Mg₂BiVN₄ in I4̄m2, no. 119 / GGA-PBE / volume per atom 11.8 A^3/atom
TiSi₇C₈ in P3m1, no. 156, under biaxial strain of -4.5% in the (0001) plane / GFN1-xTB (tight binding) (remark: doubtful: the gap is so narrow that the bands may be crossed or inverted) / calculated direct band gap 0.550 eV
2H-silicon carbide in P6₃mc, no. 186, +1.5% (0001) biaxial strain, out-of-plane dimension fixed / PBE0 / calculated direct band gap 5.553 eV; vs experimental value: unstrained SiC (cubic, F-43m): smallest direct gap 6.0 eV (300 K)
CaZn₂ in Imma, no. 74, at a pressure of 2 GPa / LDA / volume per atom 18.4 A^3/atom
CsGeI₂Br in P4/mmm, no. 123 / GGA-PBEsol / volume per atom 38.0 A^3/atom
ordered Mg₀.₇₅Zn₀.₂₅O in C2/m, no. 12 / GGA-PBE / calculated Eg 3.17 eV
GaAl₂P₃ in P3m1, no. 156, -2.4% (0001) biaxial strain, out-of-plane dimension fixed / GW (G0W0@PBE) / calculated Eg 2.02 eV
ordered GaAs₀.₅Sb₀.₅ in P4̄m2, no. 115, cell parameters taken from In₂AsSb / GGA-PBEsol (remark: doubtful) / ν_VRH 0.068
MnGa₄ in Im3̄m, no. 229, ε_[110] = -2%, uniaxial / CHGNet 0.3.0 (machine-learned potential) / volume per atom 17.7 A^3/atom
pre-perovskite PbTiO3 in I4/m, -2.25% biaxial strain in the (110) plane, other dimensions held / PBE0 / calculated Eg 4.45 eV
ordered Ge₀.₂₅Si₀.₇₅O₂ in C2/m, no. 12 / HSE06 / calculated direct band gap 5.815 eV
antiperovskite Co₃GaN / LAK / average DOS within approximately ±0.2 eV of the Fermi level 0.380 states/eV per atom / spin polarisation in the vicinity of the Fermi level -11.19 % / highest spin moment of any atom 1.333 Bohr magnetons
BaGeZr2O6 in Pmm2 / SevenNet-0 (machine-learned potential) / volume per atom 15.1 A^3/atom
low cristobalite (silica) / MACE-MPA-0 (machine-learned potential) / volume per atom 15.5 A^3/atom; vs experimental value: volume 14.35 Å³/atom (diffraction)
InTaS₂Se₂ in Pm, no. 6, under biaxial strain of +1% in the (100) plane / LDA / volume per atom 22.8 A^3/atom
Zr2TaNbN4 in Pmm2, +2% biaxial strain in the (001) plane, other dimensions held / GGA-PBEsol / average DOS within approximately ±0.2 eV of the Fermi level 0.335 states/eV per atom / E_strained − E_unstrained 18.95 meV/atom / ⟨σ∥⟩ (tension positive) 13.53 GPa
Fe5Co4Ni in R-3m / MACE-MPA-0 (machine-learned potential) (remark: without LO-TO splitting) / highest optical phonon frequency at Γ 239 cm-1
Ga4P in P-43m / LDA / average DOS within approximately ±0.2 eV of the Fermi level 0.351 states/eV per atom
IrCu₇ in P4/mmm, no. 123 / SevenNet-l3i5 (machine-learned potential) / formation energy 0.10 eV per atom
HfSi2O6 in C222, at 3 GPa / GGA-PBEsol / volume per atom 16.5 A^3/atom
ordered InP₀.₆As₀.₄ in I4̄m2, no. 119 / LDA / modulus of rigidity (Hill average) 31.43 GPa / isotropic Young's modulus in the Voigt–Reuss–Hill (VRH) scheme 81.35 GPa / C11 114.9 GPa / C12 30.68 GPa / C13 52.14 GPa / C33 93.06 GPa
ordered HgS₀.₅Se₀.₅ in P6₃mc, no. 186 / Stillinger-Weber (force field) (remark: without LO-TO splitting) / highest optical phonon frequency at Γ 339 cm-1
zinc tungstate (ZnWO₄) in C2/c, no. 15 / rVV10 / volume per atom 12.4 A^3/atom; vs experimental value: ZnWO4 (P2/c): volume 11.07 Å³/atom (293 K, diffraction)
CdMnO2 in R-3m, +0.75% biaxial strain in the (0001) plane / revPBE (remark: not the ground state) / net magnetic moment μ 1.24 μB per atom
LiHO in Pmc2₁, no. 26 / PBE+D3(BJ) / volume per atom 7.7 A^3/atom; vs experimental value: LiHO (P4/nmm): volume 9.08 Å³/atom (diffraction)
GaN in P63/mmc / LDA / ε(0) 47.4; vs experimental value: GaN (2H, P63mc): static permittivity 8.9
RuSi₂ in Fm3̄m, no. 225 / GGA-PBE / volume per atom 15.4 A^3/atom
ordered In₀.₅Ga₀.₅AlO₃ in Cm, no. 8, under biaxial strain of +3% in the (100) plane / HSE06@PBE / calculated direct band gap 4.493 eV
molybdenum ditelluride (MoTe₂), nanosheet, isotropic in-plane strain of +1% / GGA-PBE / average distance from each atom to its closest neighbor 2.749 Å / thickness excluding van der Waals radii 3.598 Å / min. Mo–1NN distance 2.749 Å / longest center-to-vertex distance in the Mo coordination polyhedron 2.749 Å
AlBNP in P6̄m2, no. 187, +2% (0001) biaxial strain, out-of-plane dimension fixed / PBE+D3(BJ) / E_strained − E_unstrained 19.96 meV/atom / ⟨σ∥⟩ (tension positive) 10.89 GPa
α-germanium nitride, under biaxial strain of -2.4% in the (0001) plane / GGA-PBE / ⟨σ∥⟩ (tension positive) -8.309 GPa
α-scandium / revPBE / average DOS within approximately ±0.2 eV of the Fermi level 2.082 states/eV per atom / average band velocity magnitude at EF 2.217 10⁵ m/s